Q: What does HSE06 give for Cu4GeS4 (P21/c)?
A: The calculated smallest direct gap is 1.53 eV.

Q: What does r2SCAN+rVV10 give for KMgSiP2 (C2/m, no. 12)?
A: The calculated smallest direct gap is 0.98 eV.

Q: What does HSE06 give for CsK2As7P4 (P2_1/c, no. 14)?
A: The calculated smallest direct gap is 2.08 eV.

Task: estimate the HSE06 result for Mn2Ga2S5 (P-3m1).
Answer: calculated smallest direct gap 1.75 eV
Measurements on Mn2Ga2S5 (P-3m1) find a smallest direct gap of 1.92 eV (powder, diffuse reflectance).

Q: What does HSE06 give for Tl4ZnCl6 (R-3c)?
A: The calculated smallest direct gap is 4.16 eV and the calculated Eg (with SOC) is 3.82 eV.

Q: What does HSE06 give for RhReAs2Te2 (P-1, no. 2)?
A: The calculated smallest direct gap is 0.32 eV and the calculated Eg (with SOC) is 0.29 eV.

Task: estimate the HSE06 result for V2Te4O13 (P2_1/c, no. 14).
Answer: calculated smallest direct gap 3.73 eV

Task: estimate the r²SCAN result for BaMgS4 (P2_1/c, no. 14).
Answer: calculated smallest direct gap 2.17 eV

Task: estimate the HSE06 result for LiAl(SeO3)2 (P3, no. 143).
Answer: calculated smallest direct gap 6.66 eV

Q: What does HSE06 give for Li2MoO3S (Pmn2_1, no. 31)?
A: The calculated smallest direct gap is 3.95 eV.

Q: What does r²SCAN give for TlSbSe2 (R3m)?
A: The calculated smallest direct gap is 0.41 eV.
Experiment gives TlSbSe2 (monoclinic, P21) a band gap of 0.82 eV (single crystal).

Task: estimate the HSE06 result for K2SnAs2S6 (P-3, no. 147).
Answer: calculated smallest direct gap 2.29 eV

Task: estimate the HSE06 result for Rb2PtH3I3 (P31m).
Answer: calculated smallest direct gap 4.22 eV

Q: What does HSE06 give for CsAg3TiS4 (P-43m)?
A: The calculated smallest direct gap is 3.16 eV.

Task: estimate the HSE06 result for BiI3 (C2/m).
Answer: calculated smallest direct gap 2.36 eV
When BiI3 (R-3) is measured, the smallest direct gap is 1.96 eV (single crystal, spectroscopic ellipsometry).

Task: estimate the HSE06 result for Ra2LaI2Br5 (P2_1/m, no. 11).
Answer: calculated smallest direct gap 4.24 eV

Task: estimate the r²SCAN result for Y2ZnN2S (R-3m, no. 166).
Answer: calculated smallest direct gap 2.84 eV

Task: estimate the HSE06 result for LiCdAs (P4/nmm, no. 129).
Answer: calculated smallest direct gap 0.63 eV

Task: estimate the HSE06 result for Dion–Jacobson CsBa2Ta3O10.
Answer: calculated smallest direct gap 3.80 eV

Task: estimate the HSE06 result for silver(I) cyanide (R3m, no. 160).
Answer: calculated smallest direct gap 4.75 eV

Task: estimate the HSE06+D3 result for AlHS (P3m1, no. 156).
Answer: calculated smallest direct gap 4.95 eV, ρ 1.85 g/cm3 and ΔE vs. competing phases 101 meV/atom

Task: estimate the HSE06 result for Cs2Zr3O7 (P-1, no. 2).
Answer: calculated smallest direct gap 5.67 eV

Task: estimate the HSE06 result for Na4Ti5O12 (P-3, no. 147).
Answer: calculated smallest direct gap 4.25 eV

Q: What does r²SCAN give for CaSmCuNiO6 (R3, no. 146) (remark: 4f levels left out)?
A: The calculated smallest direct gap is 0.36 eV.

Task: estimate the HSE06 result for full-Heusler Na2TlSb.
Answer: calculated smallest direct gap 0.84 eV, ρ 5.72 g/cm3 and ΔE vs. competing phases 10 meV/atom

Q: What does HSE06 give for HBO2 (Cmc21)?
A: The calculated smallest direct gap is 8.60 eV.

Q: What does HSE06 give for ordered Ga0.5Al0.5F2 (P4/mmm, no. 123)?
A: The calculated smallest direct gap is 5.03 eV.

Q: What does HSE06 give for CsYCdSe3 (Cmcm, no. 63)?
A: The calculated smallest direct gap is 3.10 eV.
In the lab, it shows an optical gap of 2.54 eV (for light along the 11.1 Å axis, at an unstated temperature, by optical absorption, on a single crystal).

Q: What does HSE06 give for TlBaScBr6 (P-1, no. 2)?
A: The calculated smallest direct gap is 4.18 eV.

Q: What does HSE06 give for RbTaB6O12 (R-3c, no. 167)?
A: The calculated smallest direct gap is 6.57 eV.

Task: estimate the HSE06 result for CsClF4 (Cmmm).
Answer: calculated smallest direct gap 5.87 eV, ρ 3.23 g/cm3 and ΔE vs. competing phases 22 meV/atom

Q: What does r2SCAN+rVV10 give for dipotassium diselenide (Cmce, no. 64)?
A: The calculated smallest direct gap is 1.93 eV.